At the AM05 level, Ga4N2AsSb (P3m1) shows a density of states within about 0.2 eV of the Fermi energy of 0.216 states/eV per atom.

At the WC level, Fe3CoB2 (Fmm2) (remark: doubtful: it includes the strain energy of another functional's geometry) shows a formation energy from the elements of -0.33 eV/atom.

At the hybrid DFT (HSE06) level, argutite (GeO2) shows a calculated band gap E_g of 3.74 eV. Experimentally, it has a band gap of 4.68 eV (rutile, 10 K, optical absorption).

At the MACE-MPA-0 (machine-learned potential) level, CaCuRuSi2 (I-4m2) shows a lowest q = 0 optical phonon frequency ν_opt (minus sign if imaginary) of 133.3 cm-1.

At the hybrid DFT (HSE06) level, TaAl (P2_13) shows a density of states within about 0.2 eV of the Fermi energy of 0.555 states/eV per atom.

According to r2SCAN+rVV10, ordered HgSn0.5Si0.5As2 (I-4) ((001) biaxial strain, ε = -1%) has a volume per atom of 25.7 Å^3/atom.

According to DFT (PBEsol), Al2AsSb (P3m1) (+0.5% biaxial strain in the (0001) plane) has a calculated minimum direct energy gap of 0.271 eV.

According to hybrid DFT (HSE06), GaB2 (P6/mmm) has a volume per atom of 9.3 Å^3/atom.

According to DFT (PBEsol), Ga2SnTe (I-42d) has a formation energy from the elements of -0.11 eV/atom.

At the hybrid DFT (HSE06) level, SrInFeF6 (P3m1) (in the BaInFeF6 lattice) shows a mean distance to the closest neighbouring atom of 2.072 Å and an average distance from the Sr site to its 12 nearest neighbors of 2.988 Å.

At the MS1 level, BaSr3Li3AgAs4 (Cm) (remark: doubtful: it includes the strain energy of another functional's geometry) shows a formation energy from the elements of -1.02 eV/atom.

According to DFT (r2SCAN), Sc2SnTe (R3m) (remark: doubtful) has a basal-plane resistivity due to electron-phonon scattering at 300 K of 44.17 micro-ohm cm, a 300 K lattice-scattering resistivity along c of 38.77 micro-ohm cm, an electron-phonon coupling constant λ of 0.145 and an electron mean free path λ (300 K) of 14.42 nm.

At the LDA (VWN) level, VNiC (P-62m) shows a density of states within about 0.2 eV of the Fermi energy of 0.893 states/eV per atom and a maximum atom-resolved spin moment of 0.000 μB.

At the PET-OMAD-S (machine-learned potential) level, Cs2MgI2Br2 (I4/mmm) shows a c44 of 1.54 GPa, a highest Γ-point phonon frequency of the simulation cell of 197.7 cm-1, a formation energy referenced to the I4/mmm phases of Cs2MgBr4 and Cs2MgI4 of -19.77 meV per atom and a Voigt-Reuss-Hill Poisson ratio ν_VRH of 0.338.

At the DFT (PBEsol) level, hcp Co (P63/mmc) (+3% shear strain between [1-100] and [0001]) shows a lowest q = 0 optical phonon frequency ν_opt (minus sign if imaginary) of 157.4 cm-1.

At the r2SCAN+D3(BJ)-ATM level, Mg2Sn3O8 (C2/m) shows a mean clamped-ion dielectric constant of 3.433 and a static refractive index n(0) averaged over directions of 1.853.